r²SCAN predicts that VFeCo4Ga2 intermetallic in No. 166 (remark: the magnetic order is undecided) has a maximum on-site magnetic moment of 3.08 Bohr magnetons, a magnetization of 0.00 T, an absolute spin polarisation at the Fermi level of 0.00 % and a ferromagnetic stabilization energy relative to the lowest competing magnetic order of -1 meV per magnetic atom.
r²SCAN gives MnFe2Co intermetallic in No. 216 a maximum on-site magnetic moment of 3.30 Bohr magnetons, a magnetization of 2.55 T, an absolute spin polarisation at the Fermi level of 74 % and a ferromagnetic stabilization energy relative to the lowest competing magnetic order of 92 meV per magnetic atom.
r2SCAN+rVV10 gives the iron tantalum sulfide FeTa3S6 in No. 182 a maximum on-site magnetic moment of 3.19 Bohr magnetons, a magnetization of 0.00 T, an absolute spin polarisation at the Fermi level of 0.00 % and a ferromagnetic stabilization energy relative to the lowest competing magnetic order of -148 meV per magnetic atom.
r²SCAN predicts that the cobalt indium oxide Co4InO8 in No. 216 (remark: the magnetic order is undecided) has a maximum on-site magnetic moment of 0.26 Bohr magnetons, a magnetization of 0.00 T, an absolute spin polarisation at the Fermi level of 75 % and a ferromagnetic stabilization energy relative to the lowest competing magnetic order of -1 meV per magnetic atom.
r²SCAN predicts that rhombohedral FeF3 in No. 167 has a maximum on-site magnetic moment of 3.99 Bohr magnetons, a magnetization of 0.00 T and a ferromagnetic stabilization energy relative to the lowest competing magnetic order of -188 meV per magnetic atom. As measured, it has an ordered moment of 4.45 μB (rhombohedral, for Fe, neutron diffraction) and a saturation magnetisation of 0.004 T (300 K, weak ferromagnetic moment).
r²SCAN gives the tantalum molybdenum oxide TaMo2O6 in No. 136 a maximum on-site magnetic moment of 1.00 Bohr magnetons, a magnetization of 0.00 T and a ferromagnetic stabilization energy relative to the lowest competing magnetic order of -71 meV per magnetic atom.
r2SCAN+rVV10 gives the barium cobalt nitride BaCo2N2 in No. 140 (remark: the magnetic order is undecided) a maximum on-site magnetic moment of 0.45 Bohr magnetons, a magnetization of 0.00 T, an absolute spin polarisation at the Fermi level of 0.00 % and a ferromagnetic stabilization energy relative to the lowest competing magnetic order of -1 meV per magnetic atom.
r²SCAN predicts that monoclinic Gd2O3 has a maximum on-site magnetic moment of 6.85 Bohr magnetons, a magnetization of 0.00 T and a ferromagnetic stabilization energy relative to the lowest competing magnetic order of -5 meV per magnetic atom.
r2SCAN+rVV10 gives Ba6Rh2Ag in C2/m (remark: the magnetic order is undecided) a maximum on-site magnetic moment of 0.02 Bohr magnetons, a magnetization of 0.01 T and an absolute spin polarisation at the Fermi level of 15 %.
r²SCAN predicts that Ir2ZrIn intermetallic in No. 166 has a maximum on-site magnetic moment of 0.50 Bohr magnetons, a magnetization of 0.16 T, an absolute spin polarisation at the Fermi level of 55 % and a ferromagnetic stabilization energy relative to the lowest competing magnetic order of 10.6 meV per magnetic atom.
r²SCAN predicts that MnNaGe2O6 in No. 15 has a maximum on-site magnetic moment of 3.28 Bohr magnetons, a magnetization of 0.40 T and a ferromagnetic stabilization energy relative to the lowest competing magnetic order of 2 meV per magnetic atom. As measured, it has an ordered moment of 1.92 μB (for Mn, 3 K, neutron powder diffraction).
r2SCANh predicts that La3FeO6 in Cmc21 (remark: the magnetic order is undecided) has a maximum on-site magnetic moment of 3.72 Bohr magnetons, a magnetization of 0.37 T and a ferromagnetic stabilization energy relative to the lowest competing magnetic order of 1 meV per magnetic atom.